Calculated properties

With r2SCAN, we obtain for Ir6BeSn5B [P-62m, hexagonal] a volume of 16.6 Å³ per atom.
With r2SCAN, we obtain for RbTl(BF4)2 [R-3m, rhombohedral] a volume of 15.6 Å³ per atom.
Calculations on Na3Er2Cl9 [R32, rhombohedral] with r2SCAN yield a volume of 27.3 Å³ per atom.
Calculations on Sr3Sn4Se7 [P2_1/c, monoclinic] with r2SCAN+rVV10 yield a volume of 29.0 Å³ per atom.
Calculations on Ag2ZnIBr3 [R-3m, rhombohedral] with r2SCAN+rVV10 yield a volume of 27.5 Å³ per atom.
With r2SCAN+rVV10, we obtain for corderoite (Hg3S2Cl2) a volume of 25.5 Å³ per atom. In experiments on it, the volume is 25.60 Å³/atom (diffraction).
Calculations on EuIr2Sb2 [P4/nmm, tetragonal] with r2SCAN yield a volume of 21.6 Å³ per atom.
Calculations on HfTe3 [P21/m] with r2SCAN+rVV10 yield a volume of 29.1 Å³ per atom.